Calculated properties

Formula  Space group  Case  Method  Volume [Å³ per atom]  measured
monoclinic ZrGe2Si3N8  Pm  -  DFT (r2SCAN)  12  -
orthorhombic MoRu5  Cmmm  under 1.5 GPa pressure  DFT (PBEsol)  14  -
orthorhombic Cs2GeClBr3  Immm  -1% equibiaxial strain in (001)  hybrid DFT (HSE06)  38  -
ferruccite (sodium fluoborate)  -  -  DFT (LDA)  11  volume = 12.11 Å³/atom (diffraction)
tetragonal InBiV2O8  I-4  -  DFT (PBEsol)  12  -
tetragonal Zr2SiGeO8  I-4m2  -  hybrid DFT (HSE06)  11  -
hexagonal Hf3Zr3RhSb2  P-62m  -  MS0  21  -
rhombohedral caesium hexafluorobromate (CsBrF6)  R-3m  uniaxially strained by +3% along [0001]  PET-MAD-S 1.6+D3(BJ) (machine-learned potential)  18  unstrained CsBrF6 (R-3): volume = 17.48 Å³/atom (diffraction)